{"compound": "cubic SrCl2", "method": "r2SCAN", "atomic volume [Å³/atom]": 28, "lab value": "volume = 28.23 Å³/atom (diffraction)"}
{"compound": "NaBaBS3", "space_group": "C2/m", "method": "r²SCAN+rVV10", "atomic volume [Å³/atom]": 23}
{"compound": "paracostibite CoSbS", "method": "HSE06", "computed E_g [eV]": 1.3, "lab value": "band gap = 0.69 eV (polycrystal, Arrhenius slope of the intrinsic resistivity above 700 K)"}
{"compound": "ScSi", "space_group": "Fm-3m", "method": "r2SCAN", "magnetic moment [μB/atom]": 0.0}
{"compound": "antiperovskite Ca3SbN", "method": "AFQMC on cohesion (against r²SCAN)", "change in cohesive energy on going from DFT to auxiliary-field QMC [eV per atom]": -0.20}
{"compound": "Co2YSi2", "space_group": "I4/mmm", "method": "r2SCAN", "enthalpy of formation [eV per atom]": -0.8}
{"compound": "Co2Fe8Ge", "space_group": "C2/m", "method": "r2SCAN", "largest local moment [μ_B]": 2.86, "spontaneous magnetization [T]": 2.24, "absolute value of the spin polarization at E_F [%]": 34.5, "min(E_non-FM) − E_FM [meV per magnetic atom]": 62}
{"compound": "CuPd3Ca2", "space_group": "R-3m", "method": "r2SCAN", "atomic volume [Å³/atom]": 18}